Crystal  Space group  System  Method  Remark  Calculated band gap [eV]  lab value
Ba2 S4 V1  P2_1/m, #11  -  r2SCAN  -  0.00  -
Sc2 Se4 Zn1  Fd-3m, #227  -  HSE06  -  1.03  band gap 1.33 eV (powder, band-to-band photoluminescence peak)
ordered GaAs0.75Sb0.25  Pm, #6  -  r2SCAN  doubtful: the gap is so narrow that the bands may be crossed or inverted  0.12  GaAs0.75Sb0.25 (alloy, F-43m): band gap 1.08 eV (film, 300 K, photoemission)
Co4 Ge6 Ti1  -  (100)-cut slab, film thickness ~9 Å, plane indexed on the ordered lattice, Ir replacing the outermost Co atoms  r2SCAN  -  0.00  -
Ge5 S4 Se8 Sn1  -  nanosheet  r²SCAN+D3(BJ)  -  0.41  -
Rh2 Y1 Zn4  P4_2/mnm, #136  (100) surface plane, film thickness 14.7 Å  LDA  -  0.00  -
S4 Sn1 Ta1  C2/m, #12  -  HSE06+D3(BJ)  -  0.00  -
Co2 Ni1 Ta1  -  (100)-cut slab, thickness ≈ 9 Å  HSE06  -  0.00  -
Bi1 Sb5 Se1 Te8  Cm, #8  -  HSEsol  -  0.52  -
Nb1 O8 Sc2 Ta1  Cm, #8  -  B3LYP  -  5.22  -
InBiS2  -  (100) film, about 12 Å thick (on the ordered crystal's own axes), with Se for the outermost S  HISS+SOC  -  0.00  -
C2 N3 Zr5  I4/mmm, #139  (110) surface plane, film thickness 6.9 Å  SOGGA  -  0.00  -
Zn8Te3Se5  Cm  -  sX-LDA  -  1.79  -
Mo2 S6 W1  Cm, #8  nanosheet, 2-layer  LDA  -  1.10  -
Mo1 S10 Sn4  C2/m, #12  nanosheet, 1 layer thick  HSE06  doubtful  0.52  -
Ag3 Au2 In16 Ni3  I222, #23  -  SG4  -  0.00  -